Formula & Space group & Case & Method & Remark & Result & lab value \\
\hline
MoAl$_{5}$ & P6$_{3}$22 & +2% strain applied along the [0001] axis & TPSS & - & volume 15.5 Å³/atom & unstrained MoAl5 (P6322): volume = 15.43 Å³/atom (diffraction) \\
C15 ZrZn2 & Fd-3m & - & MACE-MPA-0 (machine-learned potential) & - & lowest ω$_{opt}$(Γ) (< 0 if imaginary) 92.78 cm-1 & - \\
SrTiN2 & P-6m2 & - & PBE & - & lowest ω$_{opt}$(Γ) (< 0 if imaginary) -619.0 cm-1 & - \\
CrMoO$_{6}$ & P4/mmm & - & PBEsol & - & calculated density 4.006 g/cm³; mean NN distance 1.827 angstrom; lattice parameter a 3.709 angstrom; cell parameter along the c axis 7.352 angstrom; average of the 6 shortest interatomic distances from the Cr site 1.830 angstrom & - \\
NbN & Fm-3m & - & PBEsol & - & isotropic aggregate V$_{P}$ 7.817 km s⁻¹; aggregate shear-wave velocity V$_{S}$ 4.012 km s⁻¹; Debye temperature from elastic constants 610.9 K & Debye temperature = 363 K (calorimetric, heat capacity); NbN (hexagonal epsilon-NbN, P63/mmc): longitudinal speed of sound = 8.77 km/s (ceramic, 300 K, ultrasonic interferometry), transverse speed of sound = 4.91 km/s (ceramic, 300 K, ultrasonic interferometry) \\
Co$_{3}$Au$_{3}$Sb$_{2}$ & P4mm & - & PW91 & - & computed energy band gap 0.00 eV & - \\
strontium aluminum niobate & P4/mmm & - & r2SCAN & - & formation energy from the elements -3.29 eV atom⁻¹ & - \\
cubic monostrontium ruthenate & - & - & PBEsol & doubtful & maximum spin magnetic moment on a single atom 1.031 μ_B & SrRuO3 (perovskite, Pnma): ordered moment = 1.4 μB (for Ru, neutron diffraction) \\